First-principles data

Crystal & Case & Method & Remark & Highest phonon wavenumber at q = 0 (without LO–TO splitting) [cm-1] & experiment \\
\hline
nickeline (NiAs) & - & DFT-PBEsol & without LO-TO splitting & 298 & - \\
rocksalt CaO & at 6 GPa & PET-OMat-S (machine-learned potential) & without LO-TO splitting & 291 & CaO (Fm-3m) at ambient pressure: highest zone-centre phonon 295 cm⁻¹ (infrared dielectric response) \\